Calculated properties

- PtAlO4 in I41md: r²SCAN net magnetization 0.17 μB/atom
- BiSb3Te6 in R3m: AMSET without the carriers' screening of phonons (r2SCAN's bands fitted to HSE06's, with spin-orbit coupling) μe (AMSET, 600 K) 110 cm²/Vs, AMSET power factor at 600 K and optimal electron doping 20.8 μW/(cm K²), thermoelectric power from AMSET for 10¹⁹ electrons/cm³ at 600 K -33 uV/K, AMSET electron mobility along the second-best axis at 600 K 127 cm²/Vs, 1/τ_POP (electrons, pure crystal, 600 K) 66.7 per ps, POP share of the total electron scattering rate at 600 K (pure crystal) 87 %
- tetragonal YRh₂B₂C in I4/mmm, No. 139, (112) face: r²SCAN specific surface energy 1.71 J/m^2
- orthorhombic Rb₂PdP₂ in Cmcm, No. 63: HSE06 lattice thermal conductivity along the most conductive direction at room temperature from the Boltzmann transport equation with HSE06 1.22 W/m-K
- Ca2Ru3O8 in C2/m: r²SCAN modulus of elasticity in shear 48 GPa, Young's modulus 128 GPa
- trigonal zirconium(IV) selenide in P3̄m1, No. 164: HSE06+D3 theoretical direct band gap 1.56 eV, bandgap calculated with spin–orbit coupling (SOC) 0.42 eV, density 5.81 g cm⁻³, E_hull (compound itself excluded from the hull) -86 meV atom⁻¹; vs observed: smallest direct gap = 1.61 eV, band gap = 1.2 eV, density = 5.48 g/cm³ (hexagonal)
- monoclinic La₅Ni₂Cu₅ in C2/m, No. 12, (301̄) face, no spin: r²SCAN electron work function 2.89 eV
- orthorhombic SrLa₃Te₄ in Cmmm, No. 65: r²SCAN ΔHf -1.86 eV per atom
- La3AsO in Pm-3m: r2SCAN+rVV10 ΔHf -1.74 eV per atom
- Sr3Y4O9 in R32: r²SCAN bulk modulus K 118 GPa
- tetradymite Bi₂Te₂S: r2SCAN+rVV10 V/N 32.0 Å^3/atom; vs observed: volume = 32.29 Å³/atom (diffraction)
- Y5BeS4 in I4/m: r²SCAN bulk modulus K 85 GPa
- tetragonal LaNb₂Ge₂ in I4/mmm, No. 139: r²SCAN Δω = ω(compressed) − ω0 of the highest Raman-active mode at 1% linear compression 11.6 cm-1
- hexagonal Na₆MgO₄ in P6₃mc, No. 186: r2SCAN+rVV10 V/N 12.9 Å^3/atom
- Li3Cd in I4/mmm: r²SCAN density 3.01 g cm⁻³, E_hull (compound itself excluded from the hull) -2 meV atom⁻¹, cohesive energy (E_coh) 1.62 eV per atom, density of states at the Fermi level 0.37 per eV per atom
- orthorhombic Ca₅Al₂Sb₆ in Pbam, No. 55: Boltzmann equation in r2SCAN+rVV10 off-diagonal fraction κOD/κL at room temperature (BTE, r2SCAN) 7.86 %, κL,max/κL,min at room temperature (r2SCAN, BTE) 1.89, smallest principal value of the lattice thermal conductivity tensor at room temperature from the Boltzmann transport equation with r²SCAN 1.48 W/m-K, mean fractional phonon linewidth at room temperature from r²SCAN Boltzmann transport calculations 1.64 %, mean phonon thermal conductivity κph at room temperature calculated using r2SCAN with van der Waals corrections 1.94 W/m-K; vs observed: thermal conductivity = 1.5 W/(m K) (polycrystal, 305 K, less the electrons' part)